crystal & space group & system & measured & functional & mean atomic volume [Å3/atom] \\
\hline
AlGeO3 & P-31m & - & - & r2SCAN & 11.7 \\
triclinic ordered InSe0.5S2.5 & P1, triclinic & - & - & r²SCAN+D3(BJ) & 25.7 \\
monoclinic Ta-Mo compound Ta3Mo5 & C2, monoclinic & - & - & r2SCAN & 16.4 \\
monoclinic strontium titanium oxide SrTiO3 & P2_1/m, monoclinic & - & SrTiO3 (Pm-3m): volume 11.85 Å³/atom (diffraction) & PBEsol & 16.1 \\
Ba2H3Cl & P-3m1 & - & - & LDA & 19.0 \\
tetragonal AlBN2 & P-4m2, tetragonal & -3% strain applied along the [100] axis & - & PBEsol & 7.9 \\
cubic perovskite BaSiO3 & Pm-3m, cubic & - & - & MACE-MPA-0 (machine-learned potential) & 11.4 \\
rhombohedral Ti-Mo-Au compound Ti3Mo3Au2 & R32, rhombohedral & - & - & r2SCAN & 16.1 \\
monoclinic Ac4Se3STe2 & Cm, monoclinic & - & - & MACE-MPA-0+D3(BJ) (machine-learned potential) & 33.0 \\
LiTiIrSi & F-43m & - & - & PET-OMat-S (machine-learned potential) & 13.4 \\
hexagonal lanthanum nickel gallium arsenide La2Ni2GaAs & P-6m2, hexagonal & - & - & r2SCAN & 21.1 \\
B3 BeS & - & -1% isotropic strain within the (111) plane & - & PET-OMat-S (machine-learned potential) & 14.3 \\
K3PS3 & R3m & - & - & SevenNet-l3i5 (machine-learned potential) & 29.9 \\
cubic strontium ruthenium hydride Sr2RuH6 & Fm-3m, cubic & +1% isotropic strain within the (001) plane & unstrained Sr2RuH6 (Fm-3m): volume 12.19 Å³/atom (diffraction) & mBEEF & 12.7 \\
monoclinic AlB3Sb2As2 & Cm, monoclinic & - & - & LDA & 17.5 \\
trigonal strontium calcium arsenide SrCa2As2 & P-3m1, trigonal & - & - & PET-OMat-S (machine-learned potential) & 31.1 \\